thortveitite-type In$_{2}$Ge$_{2}$O$_{7}$, substitutional Ru on the In site, site fraction 1/6 by GGA-PBEsol → ΔE$_{sub}$ 3.36 eV
orthorhombic ZnPtSc (Cmcm), neutral Pt interstitial, 36 atoms/cell by HISS → near-Fermi-level density of states (DOS, window half-width ≈ 0.4 eV) 0.347 states/eV per atom
CaAu2GaAl (P4/nmm), (100) surface, 6.5 Å film by r²SCAN → work function Φ 3.94 eV
hexagonal PtZrGe (P6$_{3}$mc) by optPBE-vdW (remark: doubtful: it includes the strain energy of another functional's geometry) → formation energy per atom -0.92 eV atom⁻¹
Hf2TiRu4Al (Pmmm) by HSE06 → theoretical band-gap energy 0.00 eV
Zr2CoNiSb2 (I-42d) by r²SCAN → near-Fermi-level density of states (DOS, window half-width ≈ 0.4 eV) 0.455 states/eV per atom
WMoGe2Si2 (Amm2) by HISS → near-Fermi-level density of states (DOS, window half-width ≈ 0.2 eV) 0.051 states/eV per atom
Nb4O5 (P42/nmc), (001) surface, 9.6 Å film by HSE06 (remark: doubtful: it includes the strain energy of another functional's geometry) → E$_{surf}$ 2.07 J m-2
tetragonal AuZr (P4/nmm), (110) face, d$_{slab}$ = 12.4 Å by r²SCAN → E$_{surf}$ 1.52 J m-2
CsNbCl6 (R-3m), Ta substituting for Nb, 1 in 4 by mBEEF → ΔE$_{sub}$ -0.35 eV
monoclinic InTlK$_{2}$O$_{4}$ (P2/m), substitutional Sn on the In site, site fraction 1/4 by r²SCAN → a-axis length 5.910 Å, length of lattice vector b 3.377 Å, unit cell dimension c 6.434 Å, avg. dopant–NN distance (6 neighbors) 2.133 Å, relative change in volume per atom 1.184 %
orthorhombic HgBaSe$_{2}$ (Pmc2$_{1}$), substitutional Cd on the Hg site (3-fold site), 25% Cd-doped by r²SCAN → theoretical maximum bandgap in the neighbourhood of the Fermi energy 1.252 eV, theoretical HOMO-LUMO gap 1.252 eV; vs experiment: undoped HgBaSe2 (Pmc21): band gap = 1.56 eV (optical diffuse reflectance spectroscopy)
tetragonal InPd$_{2}$SrSi (P4/nmm), substitutional Ca on the Sr site, 25% Ca-doped by r²SCAN → a-axis length 4.372 Å, unit cell dimension c 10.65 Å, avg. dopant–NN distance (17 neighbors) 3.380 Å, relative change in volume per atom -1.343 %
orthorhombic ZrBaF$_{6}$ (Cmme) by ωB97X → theoretical maximum bandgap in the neighbourhood of the Fermi energy 14.34 eV, theoretical HOMO-LUMO gap 14.34 eV
trigonal WIn$_{2}$Ba$_{3}$O$_{9}$ (P-3m1), neutral Ba vacancy (site 1 of 2), 45-atom cell, chemical potentials of the pure elements by HSE06 (remark: doubtful: it includes the strain energy of another functional's geometry) → formation energy 9.49 eV
tetragonal SnAuSb$_{2}$ (I-42d) by HISS → theoretical band-gap energy 0.00 eV